Simulation summary

Calculations on cubic MnCoNiPb (F-43m) (on the lattice of MnCoNiSn) with GGA-PBE yield a magnetic moment per atom of 1.2 μ_B/atom.
With r²SCAN, we obtain for monoclinic Li2V3NbO8 (Cc) a magnetic moment per atom of 0.0 μ_B/atom.
With r²SCAN, we obtain for tetragonal HgFe5O8 (I-4m2) a magnetic moment per atom of 0.3 μ_B/atom.
With GGA-PBEsol, we obtain for BaSrRuTiO6 (P42/mmc) (remark: doubtful) a magnetic moment per atom of 0.0 μ_B/atom.
With r²SCAN, we obtain for Heusler MnCo2Ge (on the lattice of MnCo2Si) a magnetic moment per atom of 1.3 μ_B/atom. As measured, unstrained MnCo2Ge (Fm-3m) has a saturation moment per atom of 1.278 μB (saturation magnetisation).
Calculations on tetragonal Co4AgCu3 (I4/mmm) (+2.4% uniaxial strain along [001]) with revPBE yield a magnetic moment per atom of 0.9 μ_B/atom.
Calculations on tetragonal Mg14CuCoO16 (P4/mmm) with GGA-PBE (remark: doubtful: a reported test of magnetic order or of stability may not show what is said of it) yield a magnetic moment per atom of 0.1 μ_B/atom.
With PBE+U, we obtain for NaMgFeF6 (P-31c) a magnetic moment per atom of 0.0 μ_B/atom.
Calculations on rhombohedral SmLa (R-3m) (+1.5% uniaxial strain along [1-100]) with RPBE yield a magnetic moment per atom of 3.4 μ_B/atom.
Calculations on hexagonal CuMnP (P-62m) with GGA-PBEsol yield a magnetic moment per atom of 0.5 μ_B/atom.
Calculations on trigonal Fe3Co10Ni (P3m1) with r²SCAN yield a magnetic moment per atom of 1.8 μ_B/atom.
With GGA-PBE, we obtain for hexagonal MnNiGe (P63/mmc) a magnetic moment per atom of 1.0 μ_B/atom.
With rev-vdW-DF2, we obtain for orthorhombic manganese(II) telluride (MnTe) (Cmcm) (+2.4% uniaxial strain along [010]) a magnetic moment per atom of 0.0 μ_B/atom.
Calculations on hexagonal MoVS2Se2 (P-6m2) with rev-vdW-DF2 yield a magnetic moment per atom of 0.1 μ_B/atom.
With PBE+U, we obtain for orthorhombic Mg4Ni6O13 (Fmm2) a magnetic moment per atom of 0.0 μ_B/atom.
With HSE03, we obtain for pyrophanite (MnTiO3) (R-3) a magnetic moment per atom of 0.0 μ_B/atom.
With PBE+U, we obtain for SrFe2Al2O6 (I4cm) a magnetic moment per atom of 0.0 μ_B/atom.
With GGA-PBEsol, we obtain for trigonal TiMo2AlCo8 (P3m1) a magnetic moment per atom of 0.4 μ_B/atom.
Calculations on a two-dimensional (2D) nanosheet of SnVS2Se2 (on the lattice of SnHfS2Se2) with LDA yield a magnetic moment per atom of 0.0 μ_B/atom.
Calculations on trigonal Co5Pt2Cu (P3m1) with GGA-PBEsol yield a magnetic moment per atom of 1.1 μ_B/atom.
With PBE+U, we obtain for orthorhombic BiCrNi2O6 (Ama2) a magnetic moment per atom of 0.0 μ_B/atom.
With PBE+U, we obtain for orthorhombic Rb2Li3VO4 (Ibam) a magnetic moment per atom of 0.2 μ_B/atom.
Calculations on tetragonal LaCoMnSi2 (I-4m2) with GGA-PBEsol yield a magnetic moment per atom of 0.1 μ_B/atom.
Calculations on NiAlF5 (C2/m) (-1.6% biaxial strain in the (001) plane) with PBEsol+U yield a magnetic moment per atom of 0.0 μ_B/atom.